Computed values

FeLiO2 in P43212
functional: r²SCAN+U
atomic volume: 12 Å^3/atom

GaCd2AgTe4 in I-42m
functional: HSE06
atomic volume: 33 Å^3/atom

KLaTe2 in R-3m
functional: PBE
atomic volume: 40 Å^3/atom
expt.: volume 38.36 Å³/atom (diffraction)

BiBaNa in P-62m
functional: HSEsol
atomic volume: 36 Å^3/atom
expt.: volume 36.16 Å³/atom (diffraction)

Be2B2PN5 in C2
functional: r2SCAN
atomic volume: 7 Å^3/atom

CoPtRh2O6 in Cmmm
functional: r²SCAN+U
atomic volume: 11 Å^3/atom

VAgOF5 in Imm2
functional: r²SCAN+rVV10
atomic volume: 14 Å^3/atom

HgIBr in P21
functional: r²SCAN+rVV10
atomic volume: 36 Å^3/atom